At the BEEF-vdW level, CaMgSb [I4/mmm, no. 139] (uniaxial [001] strain of -1%) shows a V/N of 27.2 Å³/atom.

According to PET-OMat-S+D3(BJ) (machine-learned potential), ordered Cd₀.₆₂₅Hg₀.₃₇₅S [P3m1, no. 156] (biaxially strained by -1.6% in the (11-20) plane) has a V/N of 25.2 Å³/atom.

When Bi (R-3m) is measured, the volume is 35.38 Å³/atom (diffraction). According to WC, simple cubic Bi [Pm-3m] has a V/N of 33.6 Å³/atom.

According to r2SCAN+D3(BJ), S₅Se₂TeZr₄ [P3m1, no. 156] (pressurized to 8 GPa) has a V/N of 20.9 Å³/atom.